Computed values

formula & symmetry & system & expt. & method & remark & result \\
\hline
LaTi2AlC & P4/mmm & - & - & PET-OMat-S (machine-learned potential) & - & bulk modulus B0 96 GPa \\
PbGe2 & I41/amd & - & - & DFT-PBEsol & - & cell volume per atom 28.5 A^3/atom \\
Ca4NBiTe & Cmcm & - & - & DFT-r2SCAN & - & lowest zone-centre optic mode frequency (negative when imaginary) 64.95 1/cm; Tr(κL)/3 at 300 K 3.229 W/(m·K); average lattice thermal conductivity of the isotopically pure crystal at 300 K 3.251 W/(m·K) \\
CuNiO2 & C2/m & - & - & SCAN+rVV10 & - & total magnetic moment per atom 0.25 μ_B/atom \\
ordered HfS1.25Te0.75 & Pm & under uniaxial strain of +1.6% in the [100] direction, other dimensions fixed & - & HSE06+D3(BJ) & - & E(ε) − E(0) 2.268 meV/atom; applied uniaxial stress (σ > 0 for tension) 1.887 GPa \\
Ba4Pd4Te3Se & Imm2 & +1% biaxial strain in the (010) plane & - & r2SCAN+SOC & doubtful: the gap is so narrow that the bands may be crossed or inverted & calculated Eg (direct) 0.123 eV \\
Ag4S5O & C2 & - & - & DFT-r2SCAN & doubtful & ΔEf 0.17 eV per atom \\
Ti4Pt4In2BiSb & I-4 & under uniaxial strain of +4.5% in the [110] direction, other dimensions fixed & - & DFT-PBEsol & without LO-TO splitting & highest phonon wavenumber at q = 0 (without LO–TO splitting) 241 1/cm \\
ordered Ge0.2Si0.8 & C2/m & - & - & DFT-r2SCAN & - & cell volume per atom 20.6 A^3/atom \\
Ni2Ge & P63/mmc & -0.5% biaxial strain in the (11-20) plane & - & DFT-PBEsol & without LO-TO splitting & highest phonon wavenumber at q = 0 (without LO–TO splitting) 301 1/cm \\
CuZn2BS4 & I-4 & - & - & HSEsol & - & calculated band gap 3.12 eV \\
MoWGe2Si2 & C2/m & - & - & r2SCAN+D3(BJ)+SOC & - & ΔEf -0.20 eV per atom \\
Y3PS2 & P-3m1 & - & - & DFT-r2SCAN & - & room-temperature resistivity 20.3 μΩ cm \\
RbKCd2Cl4Br2 & I4/mmm & - & - & PET-MAD-S 1.6 (machine-learned potential) & doubtful: the cell and its end members may not have kept one structure & energy of mixing ΔE_mix (reference states: KCdCl2Br and RbCdCl2Br, both in space group P4/mmm) 0.128 meV/atom \\
cubic yttrium oxyfluoride & F-43m & - & YOF (R-3m): volume 13.10 Å³/atom (diffraction) & PET-OMat-S (machine-learned potential) & - & cell volume per atom 13.2 A^3/atom \\
RbBrF2 & R-3m & -0.75% biaxial strain parallel to (0001) & - & vdW-DF3-opt1 & - & cell volume per atom 26.1 A^3/atom \\
TiSi3C4 & P3m1 & at 5 GPa & - & PET-OMAD-S (machine-learned potential) & - & cell volume per atom 10.7 A^3/atom \\
Mg6La4AgAu & Fmm2 & - & - & DFT-r2SCAN & - & crystal density 5.168 g/cm³; mean NN distance 3.078 Å; cell parameter a 6.966 Å; lattice parameter b 10.34 Å; lattice parameter c 17.95 Å; mean Au-site bond distance (CN = 11) 3.276 Å \\
CuGaBr4 & I-4 & - & - & DFT-HSE06 & doubtful: it includes the strain energy of another functional's geometry & ΔEf -0.89 eV per atom \\
Sc3Si2 & P4/mbm & - & - & HISS & - & DOS within ~0.2 eV of EF 0.668 states/eV per atom \\
Y6SbAs3Se2 & C2 & - & - & optB88-vdW & doubtful: it includes the strain energy of another functional's geometry & energy of mixing ΔE_mix (reference states: Y3Sb2Se and Y3As2Se, both in space group Immm) 10.32 meV/atom \\
chalcopyrite magnesium silicon arsenide & - & - & - & DFT-r2SCAN & - & static dielectric constant ε0 10.8 \\
SrMg6Al2 & P4/mmm & - & - & DFT-r2SCAN & - & ΔEf -0.08 eV per atom \\
Pd5Sn7 & I4mm & - & - & DFT-PBEsol & - & bulk modulus B0 104 GPa \\